Computed values

Within SevenNet-0 (machine-learned potential), CdHgZn2S4 (P3m1) (-1.2% biaxial strain in the (0001) plane) (remark: without LO-TO splitting) is found to have a highest optical phonon frequency at Γ of 302 cm^-1. Within r²SCAN, MnZnO2 (P3m1) (spins ferromagnetic) is found to have an average DOS within approximately ±0.4 eV of the Fermi level of 0.045 states/eV per atom, a near-EF spin polarization of 76.53 % and a largest on-site spin moment of 4.006 μ_B. Within PBE, ordered Cs0.25K0.75Cl (Pm-3m) (-0.8% biaxial strain in the (001) plane) is found to have an E_strain of 0.721 meV atom⁻¹ and an average in-plane normal stress (+ tensile, − compressive) of -0.313 GPa. W2Ga3 (P4/m) was studied in PET-OMat-S (machine-learned potential), where its enthalpy of formation equals 0.3 eV atom⁻¹. Sr2TiGeO6 (Fm-3m) (on the lattice of Sr2HfGeO6) was studied in revPBE (remark: doubtful), where its reciprocal of the direction-averaged inverse hole effective mass equals 1.187 m_e. Within PBEsol, Sn3GeSi2N8 (Pm) (-0.75% biaxial strain in the (100) plane) is found to have an atomic volume of 13 Å³/atom. LaAlTe3 (I-4m2) was studied in PBE+D3(BJ), where its enthalpy of formation equals -0.8 eV atom⁻¹. Within PBE+D3(BJ), InGaS2 (P-6m2) (at 1 GPa) (remark: doubtful) is found to have an average high-frequency dielectric constant of 7.070. Within SevenNet-l3i5 (machine-learned potential), Mg3CTe (Pm-3m) (-2.4% biaxial strain in the (001) plane) is found to have an atomic volume of 18 Å³/atom. Sn2GeSiO8 (Cmm2) was studied in SevenNet-l3i5 (machine-learned potential), where its bulk modulus K equals 198 GPa. Within PBE, Mn2OS (P2_1/m) (-2.4% biaxial strain in the (100) plane, other dimensions held) is found to have a theoretical energy band gap of 0.0 eV. A two-dimensional structure of Bi2Se2Te was studied in PBE+D3(BJ), where its valence band maximum below the vacuum level equals 5.9 eV. GaAlSb2 (R3m) (-1.2% biaxial strain in the (0001) plane) was studied in PBEsol, where its (0001) out-of-plane strain equals 0.649 %. Within SCAN, CuCdInO3 (P3m1) is found to have an average DOS within approximately ±0.2 eV of the Fermi level of 0.367 states/eV per atom. ordered Si0.5Ge0.5 (Cm) (+2.4% uniaxial strain along [010], other dimensions held) was studied in PBEsol, where its theoretical Eg (direct) equals 0.475 eV. Al4Zr2C5 (R-3m) (+1.5% biaxial strain in the (0001) plane, other dimensions held) was studied in TPSS, where its theoretical energy band gap equals 0.0 eV. ordered Ga0.25Al0.75Sb (P-4m2) was studied in LDA, where its cell length a equals 4.328 Å, its unit cell dimension c equals 12.20 Å, its crystal density equals 4.636 g/cm³, its mean nearest-neighbor separation equals 2.645 Å, its minimum first-shell coordination distance d_min of Sb equals 2.634 Å and its longest Sb bond length in the first coordination shell equals 2.652 Å. Within PBE, 24R-SiC (R3m) (+1.5% uniaxial strain along [11-20]) is found to have a unit cell dimension c of 60.63 Å, a crystal density of 3.142 g/cm³, a mean nearest-neighbor separation of 1.896 Å, a minimum first-shell coordination distance d_min of C of 1.895 Å, a longest C bond length in the first coordination shell of 1.908 Å and a mean transverse strain ε_trans of -0.218 %. In experiments on unstrained SiC (27R, R3m), a = 3.08, c = 68 Å. In experiments on unstrained SiC (4-layer polytype, P63mc), the density is 3.2 g/cm³ (ceramic, sintered, mixed 4H/6H, powder with 1.69 wt% O). Within SevenNet-l3i5 (machine-learned potential), lithium metaborate (P3m1) is found to have an atomic volume of 8 Å³/atom. Measurements on LiBO2 (P21/c) find a volume of 9.26 Å³/atom (diffraction). Within PBE+U, RbMnPbF7 (Cmcm) is found to have a cell length a of 6.811 Å, a lattice parameter b of 11.32 Å and a unit cell dimension c of 8.497 Å. Within SevenNet-0 (machine-learned potential), SrCaNi4As4 (C2/m) (+3% uniaxial strain along [100], other dimensions held) is found to have an E_strain of 4.306 meV atom⁻¹ and a uniaxial stress (tension positive) of 2.358 GPa. BAlSb2 (R3m) was studied in PBE (remark: doubtful), where its average DOS within approximately ±0.2 eV of the Fermi level equals 0.048 states/eV per atom. Within PET-OMAD-S (machine-learned potential), ordered Ga0.5Al0.5P (R3m) (-3% uniaxial strain along [1-100]) is found to have an atomic volume of 20 Å³/atom. Within PBE+U, Pb4MnAs3O13 (R3m) is found to have a largest on-site spin moment of 4.070 μ_B. Within PET-OMat-S (machine-learned potential), Mn3RhN (Pm-3m) (at 12 GPa) is found to have a wavenumber of the lowest-lying optical phonon at the Brillouin zone centre (negative if imaginary) of 119.4 cm^-1. PtCu2Ga2 (R3m) was studied in PBE, where its crystal density equals 10.52 g/cm³, its mean nearest-neighbor separation equals 2.614 Å, its cell length a equals 2.859 Å, its unit cell dimension c equals 30.89 Å and its average Ga-site bond length (12 nearest neighbors) equals 2.742 Å. CdC6 (P6/mmm) was studied in mBJ (remark: doubtful: the gap is so narrow that the bands may be crossed or inverted), where its theoretical Eg (direct) equals 0.080 eV. CuCd5O6 (P31m) was studied in PBE+U, where its magnetic moment per atom equals 0.1 μB per atom. Within PBEsol, 8H-zinc sulfide is found to have an electron effective mass m* of 0.17 m_e. In the lab, ZnS (phase not stated) shows an electron mass of 0.28 m_e (at Γ). cadmium tin arsenide (R-3m) was studied in SevenNet-l3i5 (machine-learned potential), where its Debye temperature from elastic constants equals 201.6 K. In the lab, CdSnAs2 (I-42d) shows a Debye temperature of 234 K (from lattice thermal conductivity and specific heat near 4 K). Within PBE, SnCSi2O8 (C2) (at 6 GPa) is found to have a theoretical Eg (direct) of 3.024 eV. Within SevenNet-l3i5 (machine-learned potential), InAuSb2 (P3m1) (remark: doubtful: it relaxed to a cell whose proportions differ from the given one's by over 8%) is found to have a second-order elastic constant C11 of 48.13 GPa, a second-order elastic constant C12 of 40.54 GPa, a second-order elastic constant C13 of 35.80 GPa, a second-order elastic constant C33 of 59.92 GPa and a second-order elastic constant C44 of -3.37 GPa.